[GGA-PBE] Be₂TaVC₂ in No. 187, constrained to the Be₂TaVB₂ lattice: calculated band-gap energy = 0.00 eV
[GGA-PBEsol] CuAu-I-type GaAs₀.₅Sb₀.₅, (001) biaxial strain, ε = +2%: calculated band-gap energy = 0.00 eV [lab value: unstrained GaAs0.5Sb0.5 (alloy, F-43m): band gap = 0.81 eV]
[GGA-PBEsol] Na₃Au₂ in No. 123, at 2 GPa: calculated band-gap energy = 0.00 eV
[mBJ] cubic CsCdCl3 in Pm-3m, +1% biaxial strain in the (001) plane: calculated band-gap energy = 3.78 eV [lab value: unstrained CsCdCl3 (P63/mmc): optical gap = 4.75 eV (optical absorption)]
[DFT-LDA] MnFe₂Pd₄Pt₅ in No. 25: calculated band-gap energy = 0.00 eV
[PW91] Ga₄Ge₃ in No. 12, constrained to the Sn₄Ge₃ lattice: calculated band-gap energy = 0.00 eV
[r2SCAN meta-GGA] vacancy-ordered double perovskite Cs₂HfI₆: calculated band-gap energy = 2.51 eV
[GGA-PBE] ZrVF6 in Fm-3m: calculated band-gap energy = 1.15 eV
[GGA-PBE] Re₃Mn₃Sn₂ in No. 6: calculated band-gap energy = 0.00 eV
[GW (G0W0@PBE)] SnO₂ in No. 152: calculated band-gap energy = 3.33 eV [lab value: SnO2 (P42/mnm): band gap = 3.64 eV]
[RPBE] ScGa₂BP₄ in No. 6, at 8 GPa: calculated band-gap energy = 0.54 eV
[GGA-PBE] Si₅C₃Ge₂ in No. 44, uniaxial [001] strain of +2%: calculated band-gap energy = 0.00 eV
[HSE06@PBE] zinc-blende GeC in F-43m, +1% biaxial strain in the (001) plane: calculated band-gap energy = 2.21 eV
[B3LYP] SnSSe in No. 10, uniaxial [001] strain of +1%: calculated band-gap energy = 1.79 eV [lab value: SnSSe (alloy, P-3m1): band gap = 1.59 eV (nanostructure, diffuse reflectance)]
[HSE06@PBE] SrZrO2 in R3m: calculated band-gap energy = 0.90 eV
[DFT-LDA] α-GeSe: calculated band-gap energy = 0.56 eV [lab value: band gap = 1.0 eV (single crystal, optical absorption)]
[HSE06@PBE] WO3 in Pm-3m: calculated band-gap energy = 2.20 eV [lab value: WO3 (P21/c): band gap = 2.75 eV]
[GW (G0W0@PBE)] YScAl₂O₆ in No. 164: calculated band-gap energy = 5.79 eV
[GGA-PBE] PtCu₃Sn₄ in No. 10, (010) biaxial strain, ε = -1%: calculated band-gap energy = 0.00 eV
[B3LYP] TiO₂ in No. 180, (101̄0) biaxial strain, ε = +1%: calculated band-gap energy = 5.08 eV [lab value: unstrained TiO2 (phase not stated): band gap = 3.2 eV (bulk)]
[rVV10] ordered Ta₀.₅Nb₀.₅C in No. 74: calculated band-gap energy = 0.00 eV
[r2SCAN meta-GGA] ordered Ga₀.₆Al₀.₄Sb in No. 160: calculated band-gap energy = 0.44 eV [lab value: Ga0.6Al0.4Sb (alloy, F-43m): band gap = 1.16 eV (300 K, cast ingot, p-type 8.6e17 to 2.8e18 cm-3, optical)]
[WC] CdHgSTe in No. 160: calculated band-gap energy = 0.00 eV
[PBE0] 2H-SiC in P63mc: calculated band-gap energy = 3.93 eV [lab value: band gap = 3.3 eV (2H, 298 K, indirect, approximate)]
[GGA-PBE] EuPd₂PAs in No. 99: calculated band-gap energy = 0.00 eV
[GGA-PBE] Hg6PAs3 in R-3m: calculated band-gap energy = 0.00 eV
[GGA-PBE] TiTaNbN3 in Imm2, +0.5% uniaxial strain along [010]: calculated band-gap energy = 0.00 eV
[PBE0@PBE] Ga₂AlP₃ in No. 156, (112̄0) biaxial strain, ε = -0.5%: calculated band-gap energy = 2.88 eV
[r2SCAN meta-GGA] Heusler MnCo2Si in Fm-3m, at 2.5 GPa: calculated band-gap energy = 0.00 eV [lab value: MnCo2Si (full-Heusler, Fm-3m) at ambient pressure: band gap = 0 eV (metallic, no gap)]
[r2SCAN meta-GGA] Sn₃GeSi₂N₈ in No. 6, (100) biaxial strain, ε = +1.5%: calculated band-gap energy = 1.63 eV
[PBE+D3(BJ)] KGaSe₂ in No. 122, +2.4% (001) biaxial strain, out-of-plane dimension fixed: calculated band-gap energy = 1.63 eV
[WC] GaAlO₃ in No. 161: calculated band-gap energy = 3.89 eV [lab value: GaAlO3 (alloy, R-3c): band gap = 6.45 eV (film, XPS energy-loss onset)]